Calculated properties

| formula | symmetry | case | functional | remark | result | measured |
|---|---|---|---|---|---|---|
| ZrMoN2 | P-3m1 | -3% biaxial strain in the (0001) plane | PET-OMAD-S (machine-learned potential) | - | cell volume per atom 10.4 Å³ per atom | - |
| InGaS3 | No. 161 | - | PBE0 | - | theoretical lowest direct bandgap 2.127 eV | InGaS3 (P61): band gap = 2.73 eV (imaging spectroscopic ellipsometry) |
| GaP | No. 194 | - | PET-OMAD-S (machine-learned potential) | - | cell volume per atom 16.7 Å³ per atom | GaP (F-43m): volume = 20.24 Å³/atom (diffraction) |
| Ti4CrFe2Ir | No. 160 | - | PBE | - | cell volume per atom 13.7 Å³ per atom | - |
| GaAlP2 | No. 160 | - | r²SCAN+D4 | - | cell volume per atom 20.2 Å³ per atom | - |
| rutile (TiO2) | - | - | GW (G₀W₀@PBE) | - | theoretical energy gap 3.06 eV | band gap = 3.0 eV (rutile, bulk) |
| MoSiC2 | No. 156 | - | PBEsol | - | heat of formation 0.21 eV per atom | - |
| RuNiAl2 | No. 225 | - | MACE-MPA-0 (machine-learned potential) | - | cell volume per atom 12.8 Å³ per atom | - |
| NiFe9 | No. 187 | - | EAM (force field) | - | softest optical mode frequency at q = 0 (negative if unstable) 29.75 cm^-1 | - |
| TaSiC2 | No. 156 | P3m1 order with 25% unlike pairs | PBEsol | - | crystallographic density Dx 7.970 g/cm³; average nearest-neighbor distance 1.961 Å; a-axis length 3.199 Å; cell length c 21.92 Å | - |
| Al4PAs3 | No. 215 | -2% uniaxial strain along [001] | PBEsol | - | strain energy Es 2.035 meV per atom; uniaxial tensile stress (negative in compression) -1.404 GPa | - |
| Ta | No. 225 | - | SCAN | - | density of states within about 0.2 eV of the Fermi energy 1.130 states/eV per atom; mean Fermi velocity ⟨vF⟩ 6.023 10⁵ m/s | - |
| GeSi3 | No. 160 | +1.5% biaxial strain in the (0001) plane, other dimensions held | LDA | - | softest optical mode frequency at q = 0 (negative if unstable) 96.75 cm^-1 | - |
| MgHgZnS3 | No. 156 | -0.8% biaxial strain in the (0001) plane | LDA | - | cell volume per atom 21.4 Å³ per atom | - |
| Ga4PAs3 | No. 38 | -3% biaxial strain in the (001) plane | r²SCAN | - | cell volume per atom 21.3 Å³ per atom | - |
| SiGeO4 | No. 65 | - | PBEsol | - | heat of formation -2.15 eV per atom | - |
| CdCl2 | No. 166 | - | r²SCAN+rVV10 | - | c33 24.32 GPa; c44 7.35 GPa; Poisson's ratio from the Hill-averaged bulk and shear moduli 0.288 | - |
| V2TaNbO8 | No. 12 | +1.5% uniaxial strain along [100] | MACE-MPA-0 (machine-learned potential) | - | strain energy Es 0.940 meV per atom; uniaxial tensile stress (negative in compression) 1.762 GPa | - |
| CdHgZn2Te4 | No. 82 | - | PET-OMat-S (machine-learned potential) | - | GH 17.25 GPa; polycrystalline Young's modulus (Hill) 44.95 GPa; c11 52.34 GPa; c12 31.28 GPa; c13 30.77 GPa; c33 51.09 GPa | - |
| cubic BAs | - | - | PBE | - | a-axis length 4.817 Å; crystallographic density Dx 5.096 g/cm³; average nearest-neighbor distance 2.086 Å | a = 4.777 Å (cubic, 298 K), density = 5.22 g/cm³ (zincblende, 300 K) |
| Ti4PtZn | No. 12 | - | PBEsol | - | heat of formation -0.45 eV per atom | - |
| Sn3GeSi2N8 | No. 6 | -3.6% biaxial strain in the (001) plane, other dimensions held | PBE+D3 | doubtful | hole eff. mass (directional harmonic avg.) 1.531 m_0 | - |
| AuBr | P42/ncm | +1.6% biaxial strain in the (001) plane | PBE+D3(BJ) | without LO-TO splitting | highest phonon wavenumber at q = 0 (without LO–TO splitting) 241 cm^-1 | - |
| IrRh2 | No. 164 | -0.8% biaxial strain in the (0001) plane | optB88-vdW | - | density of states within about 0.2 eV of the Fermi energy 1.224 states/eV per atom | - |
| Zn2AsI | No. 160 | - | PBEsol | doubtful: the gap is so narrow that the bands may be inverted | hole eff. mass (directional harmonic avg.) 0.119 m_0 | - |
| TaW3Mo2N6 | No. 156 | -0.8% biaxial strain in the (0001) plane | r²SCAN | - | a-axis length 2.856 Å; cell length c 17.35 Å; crystallographic density Dx 13.66 g/cm³; average nearest-neighbor distance 2.176 Å; d_min(Mo–first shell) 2.201 Å; distance from molybdenum to the furthest atom in its first coordination sphere 2.237 Å | - |
| MnFe2Ni9 | No. 123 | +0.5% biaxial strain in the (001) plane | WC | - | magnetic moment 1.20 μB per atom | - |
| GaAl3N4 | No. 8 | -0.75% biaxial strain in the (001) plane | MACE-MPA-0+D3(BJ) (machine-learned potential) | - | cell volume per atom 10.6 Å³ per atom | - |
| MnP-type NiSi | Pnma | +2.25% shear strain between [010] and [100] | LDA | - | density of states within about 0.2 eV of the Fermi energy 0.255 states/eV per atom; strain energy Es 2.698 meV per atom; shear component of the stress tensor 3.314 GPa | - |
| MgLa2TiO6 | No. 148 | - | PBEsol | without LO-TO splitting | highest phonon wavenumber at q = 0 (without LO–TO splitting) 719 cm^-1 | MgLa2TiO6 (P21/c): highest zone-centre phonon = 722.2 cm⁻¹ (powder, Raman) |
| TiW | P4/mmm | - | revPBE | doubtful | magnetic moment 0.22 μB per atom | - |
| Cr3CN2 | No. 164 | - | PBEsol | - | magnetic moment 0.79 μB per atom | - |